Computed values

CuGaSSe [Cc, #9], biaxial ε∥ = +0.75%, (001) plane; DFT-PBE; maximum distance from S to its first-shell neighbors 2.351 Å; strain perpendicular to the (001) plane -0.860 %
Ta2Nb2AsP3 [C2, #5], -2% [010] uniaxial strain; DFT-PBEsol; E(ε) − E(0) 4.711 meV atom⁻¹; axial stress under uniaxial loading (tensile positive) -4.645 GPa
HfCoNi2Si4 [Pm], +2% uniaxial strain along [100]; MACE-MPA-0 (machine-learned potential); average volume per atom 13 A^3/atom
IrCo2 [P-3m1, #164], under uniaxial strain of +2.4% in the [0001] direction, other dimensions fixed; DFT-r2SCAN (remark: not the ground state); density of states within about 0.2 eV of the Fermi energy 1.012 states/eV per atom; mean magnitude of the group velocity on the Fermi surface 3.666 10⁵ m/s; spin polarization P close to the Fermi level -60.65 %; maximum site-projected spin moment 2.053 Bohr magnetons
NbWCN [Pmn21, #31]; DFT (LDA); theoretical density 12.17 g/cm³; average nearest-neighbor distance 2.170 Å
Zn2Cd2SeTe3 [R3m]; DFT (LDA); calculated minimum direct band gap 0.206 eV
Nb2Mo2S5Se3, sheet, +3% biaxial strain in its plane; PW91; density of states within about 0.2 eV of the Fermi energy 0.496 states/eV per atom
ScAlN2 [P3m1]; DFT-PBE; average volume per atom 13 A^3/atom
InTaSe4 [P-6m2, #187]; r2SCAN+D3(BJ); formation energy per atom -0.5 eV per atom
WTiO4 [C2/m, #12], -1.5% (001) biaxial strain, out-of-plane dimension fixed; DFT-PBE; E(ε) − E(0) 8.003 meV atom⁻¹; mean in-plane stress (negative in compression) -7.013 GPa
rutile WO2; DFT (LDA); average volume per atom 11 A^3/atom; vs experimental value: WO2 (P21/c): volume 11.09 Å³/atom (diffraction)
rosiaite (PbSb2O6), at a pressure of 4.5 GPa; DFT-PBE; average volume per atom 15 A^3/atom; vs experimental value: PbSb2O6 (P-31m) at ambient pressure: volume 14.54 Å³/atom (diffraction)